DFT results

Within r2SCAN+D3(BJ), Ga2Tl2SSe3 in P3m1 is found to have a V/N of 27.0 Å^3/atom.
A freestanding sheet of cupric oxide was studied in DFT-PBEsol, where its density of states N(E) averaged over approximately EF ± 0.4 eV equals 0.453 states/eV per atom.
Al substituting for Ge in SnGeO4 in Cmmm (1 in 4) was studied in DFT (LDA) (remark: doubtful: it includes the strain energy of another functional's geometry), where its ΔE_sub equals -2.25 eV.
Nb substituting for Zr (site 1 of 3) in ZrSiC2 in P3m1 (16.7% Nb) was studied in DFT-r2SCAN (remark: doubtful: the moment doesn't fit the electron count, so bands are partly filled on this k-mesh), where its theoretical gap between the highest occupied and lowest unoccupied levels equals 0.000 eV.
The (010) face of MoWGeSi3 in Amm2 (4.6 Å thick film) was studied in DFT-PBEsol, where its surface formation energy equals 2.28 J/m2.
Within DFT-PBE, In2GaAlN4 in Pm is found to have a mean interatomic distance between gallium and its 4 nearest neighbouring atoms of 1.980 angstrom and a mean interatomic distance between indium and its 4 nearest neighbouring atoms of 2.173 angstrom.
Measurements on bulk YB2 (P6/mmm) find a band gap of 0 eV (metallic, no gap). Within DFT-PBEsol, the (11-20) face of AlB2-type yttrium diboride (11.5 Å thick film) is found to have a theoretical energy gap of 0.00 eV.
A neutral Ta-on-Mo antisite in TaMo3 in R-3m (32-atom cell, Ta-rich) was studied in SevenNet-l3i5 (machine-learned potential), where its E_f equals -0.43 eV.
Experiment gives bulk NaNO2 (Imm2) an optical gap of 3.14 eV (293.15 K, optical absorption edge). Within DFT (LDA), the (010) face of ferroelectric sodium nitrite (5.4 Å thick film) is found to have a theoretical energy gap of 2.45 eV.
Ga3ZnAg8Li4 in Pm-3m was studied in SevenNet-0 (machine-learned potential), where its V/N equals 16.2 Å^3/atom.
The (111) face of antifluorite rubidium selenide (18.4 Å thick film) was studied in HSE06@PBE, where its theoretical energy gap equals 2.61 eV.
BiSbTe3 in C2/m was studied in PBE+D3(BJ), where its ΔHf equals -0.17 eV per atom.